DFT results

| compound | space group | case | method | theoretical VBM–CBM gap [eV] | experimental value |
|---|---|---|---|---|---|
| ZnHgMg₄O₆ | P3̄m1 | - | vdW-DF3-opt2 | 1.12 | - |
| InVSbF₆ | P3 | +2% biaxial strain in the (0001) plane | r²SCAN | 1.36 | - |
| NiVBaAs₂ | I4̄m2 | on the lattice of BaVNiP2 | HSE06 | 0.00 | - |
| InMo₃ | Cmmm | on the lattice of Nb3In | MS-PBEl | 0.00 | - |
| Nb₂TaTiN₄ | P4mm | - | LDA | 0.00 | - |
| Nb₂Ca₄Se₉ | P6₃/m | - | LDA | 1.14 | - |
| ZrGe | Cm | at 3 GPa | HISS+SOC | 0.00 | ZrGe (Pnma) at ambient pressure: band gap 0 eV (metallic, no gap) |
| In2Al3As2Sb3 | R3m | -4.5% biaxial strain in the (0001) plane | HSE06 | 0.98 | - |
| Al₃Ru | Pmmn | on the lattice of AgAl3 | vdW-DF-C09 | 0.00 | - |
| Ag₅Sc | P4/mmm | - | HSE06 | 0.00 | - |
| Sn₃TiO₈ | Immm | - | HSE06 | 3.83 | - |
| α-GeSe | Pnma | -1.5% biaxial strain in the (001) plane | r²SCAN | 1.00 | unstrained GeSe (Pnma): band gap 1.13 eV (single crystal, room-temperature absorption) |
| HfTaGa | P4/nmm | - | r2SCAN+rVV10 | 0.00 | - |
| Al₃PAs₂ | I4̄m2 | at 2 GPa | LDA | 1.33 | - |
| Ni₂B | I4/mcm | -1% biaxial strain in the (001) plane | WC | 0.00 | unstrained Ni2B (I4/mcm): band gap 0 eV (metallic, no gap) |
| hexagonal ZnTe | P6₃mc | - | HISS+SOC | 2.32 | ZnTe (P63mc): band gap 2.3 eV (nanostructure, micro-photoluminescence of single nanowires at room temperature) |
| Ba2Au2Sn | C2/m | - | BEEF-vdW | 0.00 | - |
| Hf3SiC | Cmcm | - | HSE06 | 0.00 | - |
| anatase TiO₂ | I4₁/amd | +1.5% uniaxial strain along [110], other dimensions held | HSE06 | 3.58 | unstrained TiO2 (I41/amd): band gap 3.4 eV |
| InN | - | +1.8% shear strain between [1-100] and [11-20] | HSE06 | 0.65 | unstrained InN (P63mc): band gap 0.7 eV (approximate) |
| Sn2TiSe4Te2 | C2/m | - | r2SCAN+D3(BJ)-ATM+SOC | 0.00 | - |
| Sc₂O₂Se | P3̄m1 | - | LC-ωPBE | 7.05 | - |
| BaCd2AuZn | I4mm | on the lattice of BaMg2AuZn | rev-vdW-DF2 | 0.00 | - |
| FeGa2Se4 | I-42m | - | PBEsol+DMFT | 0.42 | - |
| Mo₂H | I4₁/amd | - | HSE06 | 0.00 | - |
| Y₂S₂BrI | Pmm2 | on the lattice of Sc2S2BrI | HSE06+D3(BJ) | 2.66 | - |
| Cu2In2S3Te | C2 | - | vdW-DF3-opt2 | 0.00 | - |
| CdS | R3m | - | GW (G0W0 from r2SCAN) | 2.28 | CdS (P63mc): band gap 2.42 eV (bulk) |
| Ti₂ZrLuP₂ | I4mm | -1.5% biaxial strain in the (001) plane | HSE06 | 0.00 | - |
| AgLaSn | P63/mmc | on the lattice of MgLaSn | HSE06 | 0.00 | - |
| PdPtNi₂ | P4/mmm | - | HSE06 | 0.00 | - |
| La2GaGe | Fm-3m | - | LDA | 0.00 | - |